Calculated properties

SnZrO3 (R-3, no. 148), freestanding sheet, number of layers: 2 by r²SCAN -> electron affinity 2.54 eV
rock-salt ScSe (Fm-3m, no. 225), Ge replacing Sc (GeSc), sublattice concentration 1/16 by WC -> density of states within about 0.4 eV of the Fermi level 0.622 states/eV per atom
Mg4ScSe5 (I4/mmm), (100) surface, 7.7 Å film by HSE06 -> work function 3.21 eV
TiW2NbO8 (Pmmm), neutral W vacancy (site 2 of 2), 36-atom cell by PBEsol -> density of states within about 0.4 eV of the Fermi level 0.442 states/eV per atom
CaLa2Zn (P4mm), (110) surface, 7.7 Å film by r2SCAN+SOC -> work function 2.82 eV
MgGeO3 (P21/m, no. 11) by r2SCAN+D3(BJ) -> volume 11.8 Å³ per atom [experimental value: MgGeO3 (C2/c): volume = 10.88 Å³/atom (293 K, diffraction)]
UIrSi (Pnma, no. 62) by PBEsol -> density of states within about 0.4 eV of the Fermi level 1.707 states/eV per atom, spin polarisation near the Fermi level 42.73 %, largest spin moment on one atom 0.992 μB
InGa3S4 (R3m, no. 160), neutral Ga interstitial (Ga_i), 32-atom simulation cell, with respect to the elemental phases by PET-MAD-S 1.6+D3(BJ) (machine-learned potential) -> defect formation energy 1.58 eV
SrCa2Cu2 (P4/mbm, no. 127), Hf replacing Sr (HfSr), sublattice concentration 1/6 by r2SCAN+SOC -> density of states within about 0.4 eV of the Fermi level 0.682 states/eV per atom
Ba2AuIn4Ge3 (P-4m2, no. 115), Hg replacing In (HgIn) (site 3 of 3), doped with 12.5% mercury by rev-vdW-DF2 -> density of states within about 0.4 eV of the Fermi level 0.430 states/eV per atom
In4PAs3 (Pmn21, no. 31), (100) surface, d_slab = 6.4 Å by r²SCAN -> electron affinity 4.40 eV
SrSc2TiO6 (Pmn21, no. 31), K replacing Sr (KSr), sublattice concentration 1/4 by r²SCAN -> net spin moment of the cell 1 μB, largest spin moment on one atom 0.645 μB
Cr3As (Pm-3n) by PBEsol -> lattice constant a 4.519 Å
Sr3CaF8 (I4/mmm, no. 139), Na replacing Ca (NaCa), sublattice concentration 1/4 by HSE06 -> substitution energy 8.34 eV
Au3In3BiSb2 (P3m1, no. 156), Hg replacing Au (HgAu) (next to 4 In and 4 Sb), sublattice concentration 1/12 by r²SCAN (remark: doubtful) -> substitution energy 0.78 eV
Bi10Te3 (R-3m), neutral Bi-on-Te antisite (6-fold site), 52-atom cell, Bi-rich by PET-OMat-S (machine-learned potential) (remark: doubtful: it includes the strain energy of another functional's geometry) -> defect formation energy 0.40 eV
Rh3CuGa4 (C2/m), Mn substituting for Rh (12-fold site), 1 in 12 by HSE06 -> density of states within about 0.4 eV of the Fermi level 0.242 states/eV per atom, spin polarisation near the Fermi level -1.31 %, net spin moment of the cell 3.81 μB, largest spin moment on one atom 4.111 μB
MgCd3S2Se2 (R3m, no. 160), (11-20) surface, d_slab = 10.5 Å by HSE06 -> ionization potential 6.36 eV
FeCo4Ni8 (C2/m), (100) surface, 7.8 Å film by HSE06 -> calculated band gap 0.00 eV
La3FeAu (C2/m, no. 12) by r²SCAN -> density of states within about 0.2 eV of the Fermi level 0.915 states/eV per atom, spin polarisation near the Fermi level -13.51 %, largest spin moment on one atom 2.467 μB
Zr6VGa2, (10-10) thin film, about 13 Å thick, orientation given in the ordered crystal's axes, with indium in place of the outermost gallium by HSE06 -> calculated band gap 0.00 eV
Mg2AuAg (P4/mmm, no. 123), neutral Au on the Ag site (AuAg), calculated in a cell of 32 atoms by r²SCAN -> density of states within about 0.4 eV of the Fermi level 0.269 states/eV per atom
TaAt4 (C2/m, no. 12), Te replacing At (TeAt) (site 3 of 3), sublattice concentration 1/24 by rVV10 -> substitution energy 0.86 eV
Mg2SeTe (R3m), Cl substituting for Se, 1 in 16 by PET-OMat-S (machine-learned potential) -> substitution energy 0.06 eV